Calculated properties

With hybrid DFT (HSE06), we obtain for TiNbO4 in I-4m2 (+1% uniaxial strain along [001]) a total magnetic moment per atom of 0.15 μB/atom.

With MEAM (force field), we obtain for B2 TiCo in Pm-3m (+3% biaxial strain in the (110) plane) (remark: without LO-TO splitting) a highest optical phonon frequency at Γ of 315 cm^-1.

With PET-MAD-S 1.6 (machine-learned potential), we obtain for Ge3S2Te in P-3m1 a formation enthalpy of -0.08 eV atom⁻¹.

With DFT (PBEsol), we obtain for Zn₃TaVO₈ in Cmc2₁ a harmonic average of the effective mass of holes over crystal directions of 1.786 m_e, a G_VRH of 40.94 GPa, a Young's modulus E in the Hill approximation of 110.1 GPa, an ω_max(Γ) of the simulation cell of 866.8 cm^-1, an E_mix (ref. Zn₃V₂O₈ and Zn₃Ta₂O₈, both Cmce) of -0.678 meV/atom and an isotropic Poisson ratio (VRH) of 0.344.

Calculations on NiAl7 in Fm-3m with EAM (force field) (remark: without LO-TO splitting) yield a highest optical phonon frequency at Γ of 328 cm^-1.

With DFT (r2SCAN), we obtain for BaSr₃Ge₂Se₈ in Pm a V/N of 29.5 Å³/atom.

Calculations on zinc-blende magnesium selenide in F4̄3m (-1.5% isotropic strain within the (001) plane) with DFT (r2SCAN) yield a total (electronic + ionic) dielectric constant of 6.6.

With DFT (r2SCAN), we obtain for CdSnBr₆ in R3̄ an electron effective mass m* of 0.37 m_e.

Calculations on Rb₂PdH₆ in Fm3̄m (at a pressure of 3 GPa) with PBEsol+DMFT yield a long-time d-shell moment in the paramagnet (maximum over sites) of 0.026 μB and a largest instantaneous d-shell magnetic moment of 0.838 μB.

Calculations on NaLiAl2Te4 in I-4 with r2SCAN+D3(BJ) (remark: without LO-TO splitting) yield a highest optical phonon frequency at Γ of 331 cm^-1.

Calculations on Fe5NiGa2 in I4/mmm with r2SCAN+rVV10 yield a total magnetic moment per atom of 1.57 μB/atom.

Calculations on yttrium nickel borocarbide in I4/mmm (-1.2% isotropic strain within the (100) plane) with DFT (PBEsol) yield a D(E) averaged from about 0.2 eV below to about 0.2 eV above EF of 0.458 states/eV per atom, a ħω_p (directional average) of 4.615 eV, a direction-averaged resistivity scaling figure of merit (ρ0λ) of 10.46 10⁻¹⁶ Ω m², a strain energy of 2.597 meV/atom and a mean in-plane stress σ∥ (positive = tensile) of -3.649 GPa. Experimentally, unstrained YNi2B2C (I4/mmm) has a plasma energy of 4.25 eV (by reflectance and electron energy loss).

Calculations on RbK₂LuBr₆ in R3 with DFT (r2SCAN) yield a V/N of 39.1 Å³/atom.

With SevenNet-0 (machine-learned potential), we obtain for L12 Pt₃Sn in Pm3̄m a V/N of 16.8 Å³/atom. Experiment gives Pt3Sn (Pm-3m) a volume of 16.00 Å³/atom (diffraction).

Calculations on CoIrPt₈ in P4/m with OFR2 yield a theoretical VBM–CBM gap of 0.00 eV.

Calculations on SrCaLa₂Pt in P4/mmm with hybrid DFT (HSE06) yield a formation enthalpy of -0.49 eV atom⁻¹.

Calculations on K₂AlInO₄ in P2/m with TASK yield an electron effective mass m* of 0.44 m_e.

With TASK, we obtain for NaCuHgSiSSe₃ in P1 an electron effective mass m* of 0.21 m_e.

Calculations on Ba₂Au₂SnSbGe₄ in Amm2 with DFT (r2SCAN) yield a lowest zone-center optical phonon frequency (negative if imaginary) of 51.92 cm^-1.

Calculations on TiNi₂Al₉ in P1̄ with DFT (r2SCAN) yield a D(E) averaged from about 0.4 eV below to about 0.4 eV above EF of 0.437 states/eV per atom, a G_VRH of 46.98 GPa, a Young's modulus E in the Hill approximation of 124.2 GPa, an ω_max(Γ) of the simulation cell of 399.9 cm^-1, an isotropic Poisson ratio (VRH) of 0.322 and a vL (polycrystal) of 6.778 km s⁻¹.

Calculations on GaAlB3N5 in R3m with PET-MAD-S 1.6 (machine-learned potential) yield a bulk modulus B0 of 278 GPa.

Calculations on BaPb₂V₆O₁₈ in C2 with DFT (r2SCAN) yield a harmonic average of the effective mass of holes over crystal directions of 3.669 m_e and an ω_max(Γ) of the simulation cell of 983.5 cm^-1.

Calculations on YTi3 in P63/mmc with AM05 yield a theoretical VBM–CBM gap of 0.00 eV.

Calculations on W₁₀AgAu in C2/m (at the lattice parameters of Ta₁₀AgAu) with MACE-MPA-0 (machine-learned potential) yield a lowest zone-center optical phonon frequency (negative if imaginary) of 22.20 cm^-1.